Simulation summary

When the Mo-Ru-Ag-Rh compound Mo2Ru3Ag2Rh in No. 38 (cell parameters taken from Mo2Ru3Ir2Rh) is calculated with LDA, the density of states within about 0.2 eV of the Fermi level is 0.698 states/eV per atom.
We ran SevenNet-0 (machine-learned potential) on TiW2Sb (titanium tungsten antimonide) in No. 131 (remark: without LO-TO splitting) and found that its highest zone-center phonon is 325 cm-1.
We ran r2SCAN+D3(BJ) on the Ir-Cu-Sn compound Ir2CuSn in No. 225 and found that its calculated band gap is 0.00 eV.
When F6O2PPt in No. 65 is calculated with r2SCAN+D3(BJ), the magnetic moment is 0.10 μB/atom.
When AlBN2 in R3m (at 4.5 GPa) is calculated with HSE06, the calculated band gap is 4.56 eV.
When chalcopyrite magnesium germanium arsenide is calculated with r2SCAN, the volume is 24.6 Å³/atom.
When the Ba-Ca-La-Ni compound BaCa2LaNi in No. 123 is calculated with PBEsol, the density of states within about 0.2 eV of the Fermi level is 0.960 states/eV per atom, the shear modulus (Hill average) is 15.63 GPa, the Young's modulus (Hill average) is 39.34 GPa, the elastic constant C11 is 48.35 GPa, the elastic constant C12 is 10.06 GPa and the elastic constant C13 is 17.22 GPa.
When MgGa2S4 (magnesium thiogallate) in No. 111 is calculated with PBEsol+D3, the electron effective mass is 0.24 m_e.
When CaO6SeSn in No. 149 is calculated with HISS+SOC, the elastic Debye temperature is 507.5 K.
We ran HSE06 on ordered Ta2Si0.75Ge0.25 in No. 89 and found that its volume is 16.2 Å³/atom.
We ran PET-OMAD-S (machine-learned potential) on BaZnBiBr (barium zinc bismuth bromide) in No. 166 and found that its volume is 33.1 Å³/atom.
When LaAgCdP2 in P3m1 is calculated with LAK (remark: doubtful: it includes the strain energy of another functional's geometry), the formation energy is -0.81 eV/atom.
We ran PBEsol on GeOPb3 in No. 74 and found that its formation energy is -0.23 eV/atom.
When CNRb in No. 59 is calculated with N12, the volume is 26.6 Å³/atom.
When SrLaCo2N2 (strontium lanthanum cobalt nitride) in No. 115 is calculated with HSE06 (remark: doubtful: a missing or small moment may come from starting with too little spin, or none), the formation energy is -0.41 eV/atom.
As measured, unstrained WO2 (monoclinic, P21/c) has a density of 10.8 g/cm³ (298 K). We ran r2SCAN on WO2 (tungsten dioxide) in No. 225 ((001) biaxial strain, ε = -0.5%) and found that its density is 12.15 g/cm³, its mean distance to the nearest neighbour is 2.124 Å, its shortest distance from W to its first shell of neighbours is 2.124 Å, its longest distance from W to its first shell of neighbours is 2.124 Å and its strain normal to the (001) plane is 1.073 %.
We ran HSE06 on ordered AlP0.25As0.75 in No. 160 (pressurized to 6 GPa) and found that its calculated smallest direct gap is 2.928 eV.
We ran LAK on ordered In0.5Ga0.5As0.5Sb0.5 in No. 9 (remark: doubtful: it includes the strain energy of another functional's geometry) and found that its formation energy is -0.35 eV/atom.
We ran HSE06 on Li2TiN2 (lithium titanium nitride) in No. 164 and found that its calculated smallest direct gap is 2.586 eV.
In the lab, unstrained GeTe (Fm-3m) shows a volume of 26.81 Å³/atom (diffraction). We ran r2SCAN on alpha-germanium telluride in No. 160 (-0.5% [1-100] uniaxial strain) and found that its volume is 28.0 Å³/atom.
When KTaO3 (KTO) in No. 221 (relaxed from P4mm) is calculated with TM, the energy relative to the Pm-3m structure is 0.00 meV/atom.
As measured, KAuO2 (Pmmm) has a volume of 15.75 Å³/atom (diffraction). When KAuO2 (potassium aurate) in No. 12 is calculated with r2SCAN, the volume is 16.7 Å³/atom.
We ran r2SCAN on ordered Mg0.5Hg0.5SnAs1.5P0.5 in No. 1 ((001) biaxial strain, ε = +2.25%) and found that its energy relative to the unstrained cell is 5.871 meV/atom and its mean in-plane stress, positive in tension is 1.495 GPa.
We ran LDA on MgB in R-3m and found that its volume is 12.1 Å³/atom.
When SrNiCuAl in R3m is calculated with PBEsol+DMFT, the largest lasting moment of a d shell in the paramagnet is 0.038 μB, the largest instantaneous moment of a d shell is 0.922 μB and the mass enhancement of the quasiparticles is 1.104.
When Ca3Al2As4 (calcium aluminum arsenide) in No. 15 ((010) biaxial strain, ε = +1.2%) is calculated with r2SCAN, the lowest optical phonon at the zone centre (negative if imaginary) is 59.54 cm⁻¹.
When LaPtGe3 in I4mm is calculated with MACE-MPA-0 (machine-learned potential) (remark: without LO-TO splitting), the highest zone-center phonon is 218 cm-1.
When SrMg2P2 in P-3m1 is calculated with AM05, the volume is 23.2 Å³/atom.
In the lab, unstrained MgSiO3 (enstatite, Pbca) shows a band gap of 8.8 eV (300 K, normal-incidence specular reflectance). When post-perovskite magnesium metasilicate (+2% [010] uniaxial strain) is calculated with HSE06, the calculated smallest direct gap is 6.811 eV.
When ordered Cd0.75Zn0.25Se0.25Te0.75 in No. 160 ((10-10) biaxial strain, ε = -2.25%) is calculated with PBEsol (remark: without LO-TO splitting), the highest zone-center phonon is 220 cm-1.
We ran r2SCAN on the Mg-Y-Zn-Ga compound MgYZn2Ga in No. 119 and found that its density of states within about 0.2 eV of the Fermi level is 0.395 states/eV per atom.
When the Ni-Ga-Al compound Ni2Ga2Al in No. 164 ((0001) biaxial strain, ε = -0.5%) is calculated with PBEsol, the lowest optical phonon at the zone centre (negative if imaginary) is 151.8 cm⁻¹.